First-principles data

| compound | symmetry | case | method | result | observed |
|---|---|---|---|---|---|
| GaAlP2 | R3m | -3% uniaxial strain along [1-100] | PBE | cell parameter a 3.816 Å; c-axis lattice parameter 19.16 Å; crystallographic density Dx 3.208 g/cm³; mean nearest-neighbor separation 2.355 Å; shortest bond length from Al to its first coordination sphere 2.354 Å; maximum distance from Al to its first-shell neighbors 2.380 Å | - |
| alpha-Ta₂C | P3̄m1, trigonal | +2.4% (0001) biaxial strain, out-of-plane dimension fixed | PBE | DOS at EF 0.248 states/eV per atom; mean Fermi velocity ⟨vF⟩ 4.106 10⁵ m/s | - |
| InGa3N4 | Pm | - | MS2 | average electron effective mass 0.09 m_e | - |
| As2S3 | - | sheet, +1% uniaxial strain in its plane, at right angles to a shortest lattice vector | PBE+D4 | CBM depth below vacuum 3.82 eV | - |
| trigonal Ga₃As₂Sb | P3m1, trigonal | - | PET-OMat-S (machine-learned potential) | volume per atom 25.9 Å³ per atom | - |
| rhombohedral Al₄Cu | R3̄m, rhombohedral | - | MACE-MPA-0 (machine-learned potential) | formation enthalpy -0.05 eV atom⁻¹ | - |
| CaF2-type NiSi₂ | - | - | AM05 | volume per atom 13.0 Å³ per atom | volume = 13.17 Å³/atom (diffraction) |
| rhombohedral ordered AlP₀.₅Sb₀.₅ | R3m, rhombohedral | at 8 gigapascals | PBE+D3(BJ) | volume per atom 22.1 Å³ per atom | - |